DFT results

Experiment gives PtBi2 (Pa-3) a volume of 25.08 Å³/atom (diffraction). According to PBEsol, pyrite-type platinum dibismuthide (space group Pa-3, No. 205) has an atomic volume of 25 Å³ per atom.

At the SevenNet-l3i5 (machine-learned potential) level, cubic WAl$_{2}$ (space group Fm-3m, No. 225) shows an atomic volume of 19 Å³ per atom.

Measurements on TaRu (Pm-3m) find a volume of 16.19 Å³/atom (diffraction). At the PBE level, B2 TaRu shows an atomic volume of 16 Å³ per atom.

According to MACE-MPA-0 (machine-learned potential), trigonal InAlNAs (space group P3m1, No. 156) has an atomic volume of 19 Å³ per atom.